monoclinic aluminum molybdate / LDA (remark: of the electrons alone, at long wavelengths) / refractive index 1.82 / birefringence 0.0236
hexagonal lanthanum oxysulfide / r2SCAN0 / volume 19.7 Å³/atom; vs experiment: volume 19.70 Å³/atom (diffraction)
KV<sub>2</sub>O<sub>4</sub>(IO<sub>3</sub>)<sub>3</sub> (space group Ima2, no. 46) / optB88-vdW / energy of formation -1.36 eV/atom
α-MgH2 (space group P42/mnm) / PBE / volume 10.2 Å³/atom; vs experiment: volume 10.27 Å³/atom (diffraction)
layered lithium cobalt oxide / optB88-vdW / computed least direct gap 1.21 eV
Na7Co2O6 (space group C2/c) / r2SCAN0 / energy of formation -1.53 eV/atom
antimonselite (antimony selenide) / PBEsol (remark: the highest polar mode's) / TO phonon at Γ 215 cm⁻¹
γ-tungsten oxide (W<sub>18</sub>O<sub>49</sub>) / PBEsol / volume 13.2 Å³/atom; vs experiment: volume 13.16 Å³/atom (diffraction)
AgNbO3 (space group Pbcm) / LAK / volume 12.8 Å³/atom; vs experiment: volume 12.15 Å³/atom (292 K, diffraction)
barite-type potassium perchlorate / HSE06 / electronic permittivity 2.07
tetragonal FeTe (space group P4/nmm) / r2SCAN+rVV10 / cohesive energy 3.82 eV per atom; vs experiment: cohesive energy 650 kJ/mol (heats of formation)
β-Ge3N4 (space group P63/m) / r2SCANh / computed band gap 3.59 eV
hexagonal MnPtGa (space group P6<sub>3</sub>/mmc, no. 194) / PET-OMat (a learned potential that was trained on PBE), at its own relaxed structure and not DFT's / volume 15.1 Å³/atom; vs experiment: volume 15.08 Å³/atom (diffraction)
fluorite thorium dioxide / HSE06 / computed band gap 6.13 eV; vs experiment: band gap 5.4 eV (fluorite (cubic), single crystal, spectroscopic ellipsometry)
B1 calcium selenide / HSE06+D3 / static permittivity 10.0; vs experiment: static permittivity 7.8
Ag<sub>8</sub>GeS<sub>6</sub> (space group Pna2<sub>1</sub>, no. 33), geometry optimized with r2SCAN / CAM-B3LYP / computed band gap 4.23 eV; vs experiment: band gap 1.4 eV (single crystal)
Re<sub>4</sub>Si<sub>7</sub> (space group Cm, no. 8), structure from HSE06 relaxation / G0W0 from HSE06 / computed band gap 0.20 eV; vs experiment: ReSi1.75 (alloy): band gap 0.16 eV (single crystal, from high-temperature intrinsic region, resistivity vs temperature)
rock-salt silver bromide (space group Fm-3m, no. 225) / PET-OMat, harmonic, on a structure that the potential relaxed and DFT didn't / TO phonon at Γ 70.0 cm⁻¹; vs experiment: zone-centre TO phonon 79.6 cm⁻¹ (rock-salt)
lawrencite (ferrous chloride) (space group R-3m, no. 166) / RPBE / lattice constant a 3.616 Å / lattice constant c 21.910 Å; vs experiment: a = 3.59, c = 17.56 Å (lawrencite)
disilicon dinitride oxide (Si<sub>2</sub>ON<sub>2</sub>) (space group Cmc2<sub>1</sub>, no. 36) / revPBE+D3 / lattice constant a 8.885 Å / lattice constant b 5.454 Å / lattice constant c 4.843 Å; vs experiment: a = 8.872, b = 5.492, c = 4.849 Å (diffraction, on the paper's own axes)
cassiterite (tin dioxide), geometry optimized with r2SCAN / diffusion Monte Carlo / cohesive energy 5.01 eV per atom; vs experiment: cohesive energy 4.7372 eV per atom (tetragonal, 0 K)
CdCl2-type nickel chloride / HSEsol / lattice constant a 3.439 Å / lattice constant c 18.574 Å; vs experiment: a = 3.483 Å (CdCl2 type)
1T-tin diselenide (space group P-3m1, no. 164) / revPBE (remark: it relaxed far from the starting structure) / lattice constant a 3.901 Å / lattice constant c 9.191 Å; vs experiment: a = 3.811 Å (CdI2 type (C6))
CsInTe<sub>2</sub> (space group C2/c, no. 15), structure relaxed with r2SCAN+rVV10 / CAM-B3LYP / computed least direct gap 4.77 eV